| formula | space group | expt. | method | remark | V/N [Å³ per atom] |
|---|---|---|---|---|---|
| IrCo4 | I4/mmm, no. 139 | - | DFT (PBEsol) | - | 11.2 |
| TiTa2Ru4Al | P4/mmm, no. 123 | - | DFT (PBEsol) | - | 14.6 |
| Cs2In2As2O | C2/m, no. 12 | - | DFT (PBEsol) | - | 29.1 |
| ω-titanium | - | Ti (P63/mmc): volume = 17.66 Å³/atom (diffraction) | r2SCAN meta-GGA | - | 17.0 |
| HfTiPt2S8 | P2/m | - | rev-vdW-DF2 | - | 19.7 |
| ZrCoNi6 | P4/mmm, no. 123 | - | DFT-LDA | - | 11.2 |
| CaTlTeI | R3m, no. 160 | - | rVV10 | - | 37.9 |
| Mo3S2Se4 | Cm, no. 8 | - | r²SCAN+D3(BJ) | - | 19.6 |
| LaYO3 | P6/mmm | - | HSE06 hybrid DFT | - | 20.4 |
| Fe5Co3NiPd | Cm, no. 8 | - | MACE-MPA-0 (machine-learned potential) | - | 12.2 |
| Al5P2Sb3 | R3m, no. 160 | - | r2SCAN meta-GGA | - | 25.7 |
| CdHg3S4 | Pm-3m, no. 221 | - | DFT (PBEsol) | - | 20.2 |
| Ge3SSeTe | Cm | - | PET-MAD-S 1.6 (machine-learned potential) | doubtful: it relaxed to a cell whose proportions differ from the given one's by over 8% | 24.5 |
| PtNiCu3 | Imm2 | - | r2SCAN meta-GGA | - | 12.1 |
| BaSr2Au3In9 | Fmm2, no. 42 | - | DFT (PBEsol) | - | 26.2 |
| Na2LaYTe4 | P2/m | - | PET-OMat-S (machine-learned potential) | - | 33.7 |
| rock-salt plutonium monoantimonide | - | volume = 30.39 Å³/atom (diffraction) | PET-OMat-S (machine-learned potential) | - | 30.6 |
| Be2AsN3 | Cmc21, no. 36 | - | r2SCAN meta-GGA | - | 8.6 |
| zirconium nitride (ZrN) | P-62m, no. 189 | ZrN (Fm-3m): volume = 11.99 Å³/atom (diffraction) | r2SCAN meta-GGA | - | 13.2 |
| Pb5CdS6 | C2/m, no. 12 | - | r²SCAN+rVV10 | - | 25.2 |
| LiSc2NbN4 | Fmm2, no. 42 | - | r2SCAN meta-GGA | - | 10.9 |
| CdZn4S2Se3 | R3m, no. 160 | - | r2SCAN meta-GGA | - | 22.6 |
| LiAlSe2 | I-42d | - | DFT (PBEsol) | - | 22.9 |
| Ag4AlGa | P321, no. 150 | - | r²SCAN+rVV10 | - | 16.3 |